Simulation summary

Crystal  Symmetry  Case  Method  Remark  Result  lab value
ZrScGa4  P6/mmm  -  HSE06  -  enthalpy of formation -0.6 eV per atom  -
Sr2FeAsO6  I4/m  spins ferromagnetic  evGW@r2SCAN  -  absorption edge at α = 10 μm⁻¹ 5.418 eV; R(589 nm) 12.29 %; refractive index at 589 nm 2.079; k (589 nm) 0.000; refractive index at 193 nm 2.550; k (193 nm) 1.246  -
MgCs₂SiTeSe₃  Cm  -  LDA  doubtful  electron effective mass m* 0.57 m₀  -
ilmenite-type ZnTiO₃  -  +3% equibiaxial strain in (0001), other strain components zero  TM  -  theoretical direct band gap 3.221 eV  unstrained ZnTiO3 (R-3): band gap 3.1 eV
MgGeO₃  P2₁/m  uniaxially strained by +3% along [010], zero transverse strain  r2SCAN+D3(BJ)  -  theoretical Eg 3.6 eV  unstrained MgGeO3 (Pbca): optical gap 5.68 eV (polycrystal, 295 K, diffuse reflectance)
AuIn₂  Pnma  -1.6% (100) biaxial strain  PBEsol  -  total energy per atom referenced to zero strain 4.267 meV atom⁻¹; average in-plane stress (tensile positive) -1.596 GPa  -
Y₂ZnAl  P4/mmm  -  HSE06  doubtful: it includes the strain energy of another functional's geometry  enthalpy of formation -0.5 eV per atom  -
Cd₂InSbO₆  R3  -  PBEsol  -  direction-averaged hole mass mh (harmonic mean) 2.271 m₀  -
Mn8Co10NiPd  I4/mmm  -  mBEEF  -  density of states N(E) averaged over approximately EF ± 0.4 eV 0.796 states/eV per atom; near-EF spin polarization 34.30 %; largest local spin magnetic moment μ_spin 3.055 μ_B  -
Cu₆InSn₂  C2/m  -  PBEsol  -  density of states N(E) averaged over approximately EF ± 0.2 eV 0.307 states/eV per atom  -
Ag₂CuAl₄  R-3m  -  PBEsol  -  density of states N(E) averaged over approximately EF ± 0.2 eV 0.272 states/eV per atom  -
AsInS₂  R3m  -  PBEsol  -  modulus of rigidity (Hill average) 19.69 GPa; VRH Young's modulus 49.82 GPa; elastic modulus C11 82.68 GPa; elastic modulus C12 27.15 GPa; elastic modulus C13 19.07 GPa  -